NiSiO3 (nickel metasilicate) [No. 148], -1.5% uniaxial strain along [0001] / DFT-r2SCAN (remark: without LO-TO splitting) / highest phonon wavenumber at q = 0 (without LO–TO splitting) 799 1/cm
MgHgSn2P4 [I-4], -0.8% uniaxial strain along [001] / DFT-HSE06 (remark: without LO-TO splitting) / highest phonon wavenumber at q = 0 (without LO–TO splitting) 368 1/cm
O6ScTaZr [No. 102], +2.4% biaxial strain in the (001) plane, other dimensions held / MACE-MPA-0+D3(BJ) (machine-learned potential) (remark: without LO-TO splitting) / highest phonon wavenumber at q = 0 (without LO–TO splitting) 762 1/cm
BaGe2LaZn2 [No. 164] / SevenNet-l3i5 (machine-learned potential) (remark: without LO-TO splitting) / highest phonon wavenumber at q = 0 (without LO–TO splitting) 190 1/cm
NbTiZn2 [No. 123], -2% uniaxial strain along [100] / PET-MAD-S 1.6 (machine-learned potential) (remark: without LO-TO splitting) / highest phonon wavenumber at q = 0 (without LO–TO splitting) 298 1/cm
Ga6In2SSe7 [No. 156] / rVV10 (remark: without LO-TO splitting) / highest phonon wavenumber at q = 0 (without LO–TO splitting) 292 1/cm
KLaTi2O6 [C2/m] / SevenNet-0 (machine-learned potential) (remark: without LO-TO splitting) / highest phonon wavenumber at q = 0 (without LO–TO splitting) 802 1/cm
Cl5CrK2O [No. 8] / DFT-r2SCAN (remark: without LO-TO splitting) / highest phonon wavenumber at q = 0 (without LO–TO splitting) 965 1/cm
MgO (magnesia) / DFT-r2SCAN (remark: without LO-TO splitting) / highest phonon wavenumber at q = 0 (without LO–TO splitting) 399 1/cm; vs experimental value: highest zone-centre phonon = 396 cm⁻¹ (rocksalt, single crystal, 300 K, infrared spectroscopic ellipsometry)
As2Cl2O6Ti [No. 147] / r2SCAN+D3(BJ) (remark: without LO-TO splitting) / highest phonon wavenumber at q = 0 (without LO–TO splitting) 949 1/cm
MgNi2Ga [P63/mmc] / DFT-PBEsol (remark: without LO-TO splitting) / highest phonon wavenumber at q = 0 (without LO–TO splitting) 336 1/cm
Ba2CuNi [No. 160] / DFT-PBEsol (remark: without LO-TO splitting) / highest phonon wavenumber at q = 0 (without LO–TO splitting) 175 1/cm
Ta2NbRu [P4/mmm], -1.5% biaxial strain in the (100) plane / DFT-PBEsol (remark: without LO-TO splitting) / highest phonon wavenumber at q = 0 (without LO–TO splitting) 264 1/cm
TlSe-type InGaTe2 [I4/mcm] / DFT (LDA) (remark: without LO-TO splitting) / highest phonon wavenumber at q = 0 (without LO–TO splitting) 223 1/cm
Ca2HgP2 [I4/mmm] / PET-OMat-S (machine-learned potential) (remark: without LO-TO splitting) / highest phonon wavenumber at q = 0 (without LO–TO splitting) 330 1/cm
GaIn3Se4 [No. 160], -0.8% uniaxial strain along [11-20] / MACE-MPA-0+D3(BJ) (machine-learned potential) (remark: without LO-TO splitting) / highest phonon wavenumber at q = 0 (without LO–TO splitting) 253 1/cm